Computed values

## ZnGa2Se4 (space group No. 111)
TPSSh results
calculated widest gap near the Fermi level: 1.982 eV
calculated gap between filled and empty levels: 1.982 eV
observed: ZnGa2Se4 (phase not stated): band gap = 2.2 eV (298 K, approximate)

## SiO2 (space group No. 182), Mg substituting for Si (Mg_Si), site fraction 1/12
vdW-DF-cx results
calculated widest gap near the Fermi level: 5.947 eV
calculated gap between filled and empty levels: 0.144 eV
observed: undoped SiO2 (phase not stated): band gap = 8.8 eV

## BaBi2O6 (space group No. 162), P substituting for O (P_O), site fraction 1/18
r2SCAN+D3(BJ)-ATM results
calculated widest gap near the Fermi level: 0.630 eV
calculated gap between filled and empty levels: 0.000 eV
observed: undoped BaBi2O6 (P-31m): optical gap = 2.6 eV (diffuse reflectance)

## orthorhombic MgGeN2 (space group Pna21), In substituting for Ge, 1 in 8
HSEsol results
calculated widest gap near the Fermi level: 3.046 eV
calculated gap between filled and empty levels: 0.538 eV
net spin moment of the cell: 1 μB
largest spin moment on one atom: 0.412 μB
observed: MgGeN2 (Pna21): band gap = 4.28 eV (film, optical transmittance)

## K2TeS3 (space group No. 14), Nb substituting for Te (Nb_Te), site fraction 1/4
r²SCAN results
remark: doubtful: the moment doesn't fit the electron count, so bands are partly filled on this k-mesh
calculated widest gap near the Fermi level: 0.943 eV
calculated gap between filled and empty levels: 0.000 eV

## Al3AsSb2 (space group No. 6), Mg substituting for Al (Mg_Al) (site 4 of 6), site fraction 1/12
HSE06 results
calculated widest gap near the Fermi level: 1.211 eV
calculated gap between filled and empty levels: 0.000 eV

## Ba4BiI5 (space group No. 71), neutral I vacancy (V_I) (6-fold site), 30 atoms per supercell
HSE06 results
calculated widest gap near the Fermi level: 1.106 eV
calculated gap between filled and empty levels: 0.644 eV
net spin moment of the cell: 1 μB
largest spin moment on one atom: 0.076 μB

## LaTl2BiSe4 (space group No. 10)
HSE06 results
calculated widest gap near the Fermi level: 1.086 eV
calculated gap between filled and empty levels: 1.086 eV

## Mg2Cd4S5Se (space group No. 8)
HSE06 results
calculated widest gap near the Fermi level: 2.756 eV
calculated gap between filled and empty levels: 2.756 eV

## Ga6P3AsSb2 (space group P3m1)
r2SCANh results
calculated widest gap near the Fermi level: 0.410 eV
calculated gap between filled and empty levels: 0.410 eV

## Ag2CO3 (space group P21/m), Te substituting for Ag, 1 in 12
PBEsol results
calculated widest gap near the Fermi level: 0.949 eV
calculated gap between filled and empty levels: 0.000 eV
observed: undoped Ag2CO3 (monoclinic, P21/m): band gap = 2.5 eV

## MgZn3Se2Te2 (space group No. 156)
DD-RSH-CAM results
calculated widest gap near the Fermi level: 2.148 eV
calculated gap between filled and empty levels: 2.148 eV

## BaCoSO (space group No. 11), As substituting for S (As_S), site fraction 1/8
r2SCAN0 results
calculated widest gap near the Fermi level: 2.461 eV
calculated gap between filled and empty levels: 2.461 eV
net spin moment of the cell: 1 μB
largest spin moment on one atom: 2.567 μB
observed: undoped BaCoSO (Cmcm): band gap = 1.3 eV (single crystal, 295 K, optical conductivity from reflectance)

## GaNbO4 (space group No. 12), Pb substituting for Ga (Pb_Ga), site fraction 1/6
HSE06 results
calculated widest gap near the Fermi level: 2.339 eV
calculated gap between filled and empty levels: 1.140 eV
net spin moment of the cell: 1 μB
largest spin moment on one atom: 0.210 μB

## Ge2SSe (space group No. 8), neutral S-on-Se antisite defect (S_Se) (site 2 of 4), 48 atoms per supercell
HISS results
calculated widest gap near the Fermi level: 0.611 eV
calculated gap between filled and empty levels: 0.611 eV
observed: undoped Ge2SSe (alloy, Pnma): band gap = 1.38 eV (polarised absorption and photoreflectance)

## Na2NiPbO4 (space group No. 10), F substituting for O (F_O) (next to 3 Na, 2 Ni and 1 Pb), 12.5% F substitution
HSEsol results
remark: doubtful
calculated widest gap near the Fermi level: 0.433 eV